According to r²SCAN, TaRhZn2 in P4mm (remark: metallic, and in good metals electrons carry most of the heat) has a Wiedemann–Franz estimate of κe at T = 300 K of 16 W m⁻¹ K⁻¹, a K/G of 2.24, a longitudinal acoustic velocity of 4.65 km/s, a shear sound velocity of 2.46 km/s, a Debye velocity of 2.75 km/s, a θD of 333 K and a minimum lattice thermal conductivity of 0.88 W m⁻¹ K⁻¹. At the r²SCAN level, TaMoN in P4/nmm (remark: metallic, and in good metals electrons carry most of the heat) shows an electronic contribution to the thermal conductivity (WF law, PBEsol with SOC, 300 K) of 63 W m⁻¹ K⁻¹, a K/G of 1.77, a longitudinal acoustic velocity of 6.59 km/s, a shear sound velocity of 3.75 km/s, a Debye velocity of 4.16 km/s, a θD of 537 K and a minimum lattice thermal conductivity of 1.5 W m⁻¹ K⁻¹. According to r²SCAN, La2NiPt3Si4 in P-4m2 (remark: metallic, and in good metals electrons carry most of the heat) has a Wiedemann–Franz estimate of κe at T = 300 K of 15 W m⁻¹ K⁻¹, a K/G of 2.48, a longitudinal acoustic velocity of 4.85 km/s, a shear sound velocity of 2.48 km/s, a Debye velocity of 2.78 km/s, a θD of 317 K and a minimum lattice thermal conductivity of 0.80 W m⁻¹ K⁻¹. At the r²SCAN level, MgIrZn2 in I4/mmm (remark: metallic, and in good metals electrons carry most of the heat) shows an electronic contribution to the thermal conductivity (WF law, PBEsol, 300 K) of 62 W m⁻¹ K⁻¹, a K/G of 2.56, a longitudinal acoustic velocity of 4.55 km/s, a shear sound velocity of 2.31 km/s, a Debye velocity of 2.59 km/s, a θD of 317 K and a minimum lattice thermal conductivity of 0.87 W m⁻¹ K⁻¹. According to r²SCAN, ZrTiSi in I4/mmm (remark: metallic, and in good metals electrons carry most of the heat) has a Wiedemann–Franz estimate of κe at T = 300 K of 19 W m⁻¹ K⁻¹, a K/G of 1.70, a longitudinal acoustic velocity of 6.77 km/s, a shear sound velocity of 3.89 km/s, a Debye velocity of 4.32 km/s, a θD of 493 K and a minimum lattice thermal conductivity of 1.2 W m⁻¹ K⁻¹. At the r²SCAN level, Ca2Cu3 in Immm (remark: metallic, and in good metals electrons carry most of the heat) shows a Wiedemann–Franz estimate of κe at T = 300 K of 55 W m⁻¹ K⁻¹, a K/G of 2.44, a longitudinal acoustic velocity of 4.34 km/s, a shear sound velocity of 2.23 km/s, a Debye velocity of 2.50 km/s, a θD of 275 K and a minimum lattice thermal conductivity of 0.67 W m⁻¹ K⁻¹. According to r2SCAN+rVV10, PdTe2 in P-3m1 (remark: metallic, and in good metals electrons carry most of the heat) has an electronic part of the thermal conductivity (WF law, r2SCAN, 300 K) of 31 W m⁻¹ K⁻¹, a K/G of 2.38, a longitudinal acoustic velocity of 3.47 km/s, a shear sound velocity of 1.80 km/s, a Debye velocity of 2.02 km/s, a θD of 207 K and a minimum lattice thermal conductivity of 0.47 W m⁻¹ K⁻¹. When it is measured, the Debye temperature is 207 K (CdI2-type 1T, single crystal, calorimetric, specific heat). At the r²SCAN level, Nb4AlSnC2 in P-6m2 (remark: metallic, and in good metals electrons carry most of the heat) shows a Wiedemann–Franz estimate of κe at T = 300 K of 27 W m⁻¹ K⁻¹, a K/G of 1.73, a longitudinal acoustic velocity of 6.47 km/s, a shear sound velocity of 3.70 km/s, a Debye velocity of 4.11 km/s, a θD of 494 K and a minimum lattice thermal conductivity of 1.3 W m⁻¹ K⁻¹. At the r²SCAN level, SrMgIr2Si in P4/nmm (remark: metallic, and in good metals electrons carry most of the heat) shows a Wiedemann–Franz estimate of κe at T = 300 K of 60 W m⁻¹ K⁻¹, a K/G of 1.94, a longitudinal acoustic velocity of 4.67 km/s, a shear sound velocity of 2.59 km/s, a Debye velocity of 2.88 km/s, a θD of 323 K and a minimum lattice thermal conductivity of 0.78 W m⁻¹ K⁻¹. At the r²SCAN level, SrCaCu2 in Amm2 (remark: metallic, and in good metals electrons carry most of the heat) shows a Wiedemann–Franz estimate of κe at T = 300 K of 53 W m⁻¹ K⁻¹, a K/G of 1.90, a longitudinal acoustic velocity of 3.68 km/s, a shear sound velocity of 2.05 km/s, a Debye velocity of 2.28 km/s, a θD of 229 K and a minimum lattice thermal conductivity of 0.49 W m⁻¹ K⁻¹. At the r²SCAN level, SrPd2As2 in I4/mmm (remark: metallic, and in good metals electrons carry most of the heat) shows a Wiedemann–Franz estimate of κe at T = 300 K of 24 W m⁻¹ K⁻¹, a K/G of 2.40, a longitudinal acoustic velocity of 4.32 km/s, a shear sound velocity of 2.24 km/s, a Debye velocity of 2.50 km/s, a θD of 275 K and a minimum lattice thermal conductivity of 0.67 W m⁻¹ K⁻¹. In the lab, SrPd2As2 (I4/mmm) shows a Debye temperature of 298 K (ThCr2Si2-type, collapsed tetragonal, single crystal, calorimetric, low-temperature heat capacity). According to r²SCAN, TaV3Ga2C2 in P3m1 (remark: metallic, and in good metals electrons carry most of the heat) has a Wiedemann–Franz estimate of κe at T = 300 K of 27 W m⁻¹ K⁻¹, a K/G of 1.52, a longitudinal acoustic velocity of 6.58 km/s, a shear sound velocity of 3.90 km/s, a Debye velocity of 4.31 km/s, a θD of 554 K and a minimum lattice thermal conductivity of 1.5 W m⁻¹ K⁻¹. At the r²SCAN level, Pd3Te2 in R32 (remark: metallic, and in good metals electrons carry most of the heat) shows a Wiedemann–Franz estimate of κe at T = 300 K of 40 W m⁻¹ K⁻¹, a K/G of 2.62, a longitudinal acoustic velocity of 3.84 km/s, a shear sound velocity of 1.93 km/s, a Debye velocity of 2.16 km/s, a θD of 232 K and a minimum lattice thermal conductivity of 0.55 W m⁻¹ K⁻¹. At the r²SCAN level, HfPdIn2 in P4/mmm (remark: metallic, and in good metals electrons carry most of the heat) shows a Wiedemann–Franz estimate of κe at T = 300 K of 56 W m⁻¹ K⁻¹, a K/G of 2.36, a longitudinal acoustic velocity of 4.11 km/s, a shear sound velocity of 2.14 km/s, a Debye velocity of 2.39 km/s, a θD of 265 K and a minimum lattice thermal conductivity of 0.65 W m⁻¹ K⁻¹. According to r²SCAN, Mg2Pt in I4/mcm (remark: metallic, and in good metals electrons carry most of the heat) has a Wiedemann–Franz estimate of κe at T = 300 K of 69 W m⁻¹ K⁻¹, a K/G of 1.76, a longitudinal acoustic velocity of 4.31 km/s, a shear sound velocity of 2.45 km/s, a Debye velocity of 2.72 km/s, a θD of 305 K and a minimum lattice thermal conductivity of 0.73 W m⁻¹ K⁻¹. According to r²SCAN, CuAu7 in Fm-3m (remark: metallic, and in good metals electrons carry most of the heat) has a Wiedemann–Franz estimate of κe at T = 300 K of 170 W m⁻¹ K⁻¹, a K/G of 6.60, a longitudinal acoustic velocity of 3.24 km/s, a shear sound velocity of 1.15 km/s, a Debye velocity of 1.31 km/s, a θD of 152 K and a minimum lattice thermal conductivity of 0.47 W m⁻¹ K⁻¹. According to r²SCAN, LaNi2Ge in R-3m (remark: metallic, and in good metals electrons carry most of the heat) has a Wiedemann–Franz estimate of κe at T = 300 K of 39 W m⁻¹ K⁻¹, a K/G of 3.71, a longitudinal acoustic velocity of 4.27 km/s, a shear sound velocity of 1.90 km/s, a Debye velocity of 2.15 km/s, a θD of 244 K and a minimum lattice thermal conductivity of 0.65 W m⁻¹ K⁻¹. According to r²SCAN, ScNiGe in Pnma (remark: metallic, and in good metals electrons carry most of the heat) has a Wiedemann–Franz estimate of κe at T = 300 K of 22 W m⁻¹ K⁻¹, a K/G of 1.94, a longitudinal acoustic velocity of 5.95 km/s, a shear sound velocity of 3.29 km/s, a Debye velocity of 3.67 km/s, a θD of 439 K and a minimum lattice thermal conductivity of 1.1 W m⁻¹ K⁻¹. At the r²SCAN level, FeB-type ZrGe (remark: metallic, and in good metals electrons carry most of the heat) shows a Wiedemann–Franz estimate of κe at T = 300 K of 27 W m⁻¹ K⁻¹, a K/G of 1.74, a longitudinal acoustic velocity of 5.68 km/s, a shear sound velocity of 3.24 km/s, a Debye velocity of 3.60 km/s, a θD of 403 K and a minimum lattice thermal conductivity of 0.96 W m⁻¹ K⁻¹. According to r²SCAN, TiNb4Mn5 in P4/mmm (remark: metallic, and in good metals electrons carry most of the heat) has a Wiedemann–Franz estimate of κe at T = 300 K of 120 W m⁻¹ K⁻¹, a K/G of 2.19, a longitudinal acoustic velocity of 6.59 km/s, a shear sound velocity of 3.51 km/s, a Debye velocity of 3.92 km/s, a θD of 485 K and a minimum lattice thermal conductivity of 1.3 W m⁻¹ K⁻¹. At the r²SCAN level, TiV3Zn2C2 in P3m1 (remark: metallic, and in good metals electrons carry most of the heat) shows a Wiedemann–Franz estimate of κe at T = 300 K of 8.6 W m⁻¹ K⁻¹, a K/G of 1.56, a longitudinal acoustic velocity of 7.05 km/s, a shear sound velocity of 4.14 km/s, a Debye velocity of 4.59 km/s, a θD of 593 K and a minimum lattice thermal conductivity of 1.6 W m⁻¹ K⁻¹. At the r²SCAN level, Cu2Si in Immm (remark: metallic, and in good metals electrons carry most of the heat) shows a Wiedemann–Franz estimate of κe at T = 300 K of 78 W m⁻¹ K⁻¹, a K/G of 2.94, a longitudinal acoustic velocity of 5.51 km/s, a shear sound velocity of 2.66 km/s, a Debye velocity of 2.99 km/s, a θD of 390 K and a minimum lattice thermal conductivity of 1.2 W m⁻¹ K⁻¹. At the r²SCAN level, Cu3Al in Pmmn (remark: metallic, and in good metals electrons carry most of the heat) shows a Wiedemann–Franz estimate of κe at T = 300 K of 170 W m⁻¹ K⁻¹, a K/G of 2.91, a longitudinal acoustic velocity of 5.44 km/s, a shear sound velocity of 2.64 km/s, a Debye velocity of 2.97 km/s, a θD of 386 K and a minimum lattice thermal conductivity of 1.1 W m⁻¹ K⁻¹. According to r²SCAN, Ni2Zn3Si in Fd-3m (remark: metallic, and in good metals electrons carry most of the heat) has a Wiedemann–Franz estimate of κe at T = 300 K of 54 W m⁻¹ K⁻¹, a K/G of 2.16, a longitudinal acoustic velocity of 5.68 km/s, a shear sound velocity of 3.04 km/s, a Debye velocity of 3.39 km/s, a θD of 437 K and a minimum lattice thermal conductivity of 1.2 W m⁻¹ K⁻¹.